[DFT-r2SCAN] monoclinic ErScNi (102) surface (space group Pm), without spin polarization: E_surf = 1.34 J/m²
[DFT-r2SCAN] BaPtGe (space group P213): mean atomic volume = 26.1 Å3/atom; vs experimental value: volume 25.59 Å³/atom (diffraction)
[DFT-r2SCAN] tetragonal ordered MgTe0.5S0.5 (space group I-42d): modulus of rigidity (G) = 17 GPa, Young's modulus = 46 GPa
[DFT-r2SCAN] hexagonal WAlCN (space group P6_3mc): formation energy = -0.55 eV atom⁻¹
[r²SCAN+U] triclinic Ca6VMo5O24 (space group P-1): modulus of rigidity (G) = 40 GPa, Young's modulus = 104 GPa
[DFT-r2SCAN] rhombohedral ordered CaHf0.5Zr0.5O3 (space group R3), neutral O-site vacancy (VO), O-rich chemical potentials: defect formation enthalpy ΔH_f = 7.12 eV
[DFT-HSE06] tetragonal Y4Ir2CuAg (space group P4/mmm): calculated energy gap = 0.00 eV
[DFT-HSE06] monoclinic Nb3VO10 (space group C2/c): calculated energy gap = 3.59 eV